First-principles data

When ordered Ir2Si0.5Ge0.5 [Pmn2_1, No. 31] (using the Co4SiGe cell parameters) is calculated with AM05, the computed band gap is 0.0 eV. We ran LDA+SOC on In2Ag3 [P-3m1, No. 164] and found that its density of states within about 0.2 eV of the Fermi level is 0.268 states/eV per atom. We ran rev-vdW-DF2 on Ti2SnTe3Se3 [P3m1, No. 156] and found that its volume is 26 Å³ per atom. When Nb10Si7 [P-31m, No. 162] is calculated with TM, the volume is 16 Å³ per atom. We ran r2SCAN+D3(BJ) on Ti2ZrSe6 [C2/m, No. 12] ((001) biaxial strain, ε = +1%) and found that its density of states within about 0.2 eV of the Fermi level is 0.108 states/eV per atom, its energy relative to the unstrained cell is 0.775 meV/atom and its mean in-plane stress, positive in tension is 0.643 GPa. When VHf2TiO8 [C222, No. 21] ((100) biaxial strain, ε = +1%) is calculated with DFT (r2SCAN), the volume is 13 Å³ per atom. When HfGe2 (Cmcm) is measured, the band gap is 0 eV (a metal, no gap). When HfGe2 [P6/mmm, No. 191] is calculated with DFT (r2SCAN), the computed band gap is 0.0 eV. Measurements on AlCo2Nb (Fm-3m) find an ordered moment of 0.67 μB (for Co). When Heusler AlCo2Nb [Fm-3m, No. 225] (120° spin spiral) is calculated with DFT (PBEsol), the density of states within about 0.4 eV of the Fermi level is 0.904 states/eV per atom, the largest spin moment on one atom is 0.778 μB and the energy relative to the parallel start is 56.74 meV per Co atom.